Within r²SCAN, stannum indium sulfide in R3m is found to have a volume of 24 Å3/atom.

Measurements on BiCo2BP2O10 (P21/m) find a volume of 10.92 Å³/atom (293 K, diffraction). Within r²SCAN+U, BiCo₂BP₂O₁₀ in P2₁/m is found to have a volume of 11 Å3/atom.

Within r²SCAN, Cu2BS3 in Cc is found to have a volume of 15 Å3/atom.

Within r²SCAN, FrY3F10 in Fm-3m is found to have a volume of 14 Å3/atom.

Sr2HfIrO6 in C2/m was studied in r²SCAN, where its volume equals 13 Å3/atom.

nickel orthotitanate in Fd3̄m was studied in r²SCAN+U, where its volume equals 10 Å3/atom.

Ta3C2 in R-3m was studied in r²SCAN, where its volume equals 13 Å3/atom.

Within r²SCAN+U, BaSr2CoO5 in I4/mcm is found to have a volume of 15 Å3/atom.

Within r²SCAN+rVV10, InGa2As3 in Cc is found to have a volume of 24 Å3/atom.

As measured, K2NaScF6 (Fm-3m) has a volume of 15.20 Å³/atom (diffraction). Within r²SCAN, elpasolite K₂NaScF₆ in Fm3̄m is found to have a volume of 15 Å3/atom.

Te₂SeO₇ in Pmn2₁ was studied in r²SCAN+rVV10, where its volume equals 15 Å3/atom.

MnRhTiSe₄ (manganese rhodium titanium selenide) in Cm was studied in r²SCAN, where its volume equals 20 Å3/atom.